According to PET-OMat-S (machine-learned potential), GaAl5N5As (Cm) has a cell volume per atom of 12.5 A^3/atom.

According to DFT-HSE06, BaO6Cl2 (Fdd2) has a cell volume per atom of 17.3 A^3/atom.

According to DFT-HSE06, ZnMoO4 (P2_1/c) has a cell volume per atom of 26.3 A^3/atom. In experiments on ZnMoO4 (P-1), the volume is 14.27 Å³/atom (diffraction).

According to HSE06+D3, InAt3 (C2/m) has a cell volume per atom of 44.2 A^3/atom.

According to SevenNet-0+D3(BJ) (machine-learned potential), BiSbSi2O7 (C2) has a cell volume per atom of 13.5 A^3/atom.

According to DFT-PBEsol, Ba5SeS3Te (Cm) has a cell volume per atom of 34.4 A^3/atom.

At the DFT-r2SCAN level, Au8Ag3In2 (Cmmm) shows a cell volume per atom of 20.0 A^3/atom.

At the PET-OMat-S (machine-learned potential) level, PrFeSi (P4/nmm) (remark: doubtful: it relaxed to a cell whose proportions differ from the given one's by over 8%) shows a cell volume per atom of 19.9 A^3/atom.